clinopyroxene CaCoGe₂O₆
functional: r²SCAN+U
largest site-resolved magnetic moment: 2.62 μB
μ0M: 0.00 T
min(E_non-FM) − EFM: -3 meV per magnetic atom
experiment: ordered moment 3.28 μB (for Co, 1.4 K, neutron powder diffraction)

LiIO₄ in P2/c
functional: HSE06
calculated band gap: 2.85 eV

TiFe₆Ga₆ in C2/m
functional: r²SCAN
E_form: -0.19 eV atom⁻¹

Be2PN3 in Imm2, no spin
functional: PBE
E_form: -0.96 eV atom⁻¹

RbMn2PPo in I4mm
functional: r²SCAN
calculated density: 5.21 g/cm3
decomposition energy ΔEd (compound minus competing phases): 53 meV atom⁻¹
E_coh: 3.23 eV atom⁻¹

Co₄Mn₅S₈Cl₂ in P-4m2
functional: r²SCAN+rVV10
decomposition energy ΔEd (compound minus competing phases): 28 meV atom⁻¹

CsHgInF6 in Pmmm
functional: r²SCAN
net magnetic moment μ: 0.00 μB/atom

K₂CoPdF₆ in P2₁/c
functional: r²SCAN+U
net magnetic moment μ: 0.10 μB/atom

Rb₂CaPbBr₆ in P4/m
functional: r²SCAN+rVV10
E_form: -1.81 eV atom⁻¹

Ba2YPaO6 in R-3
functional: r²SCAN
calculated density: 6.85 g/cm3
decomposition energy ΔEd (compound minus competing phases): -59 meV atom⁻¹
E_coh: 6.80 eV atom⁻¹

calcite-type FeBO₃ in R-3c
functional: r²SCAN+U
net magnetic moment μ: 0.00 μB/atom

Rb₂HgNiF₆ in Fm-3m, double counting: following, kelvin: 600
functional: PBEsol+DMFT at 600 K, paramagnetic
energy gap from paramagnetic DMFT: 4.1 eV
maximum persistent local magnetic moment along one axis in the paramagnetic state (DMFT): 1.9 μB
highest DMFT-calculated instantaneous local moment along the quantization axis: 1.94 μB

LuCu₂RhS₄ in Pmc2₁
functional: r²SCAN
E_form: -0.94 eV atom⁻¹

Hf2Ni2Al in P4/mbm
functional: r²SCAN
atomic volume: 15.8 Å³ per atom

LiHfSe₂ in P3m1
functional: r²SCAN
calculated density: 7.08 g/cm3
decomposition energy ΔEd (compound minus competing phases): 23 meV atom⁻¹
E_coh: 4.70 eV atom⁻¹
density of states at the Fermi energy: 0.36 per eV per atom

TlMgCl₃ in Pm-3m
functional: r²SCAN+rVV10
calculated band gap: 4.68 eV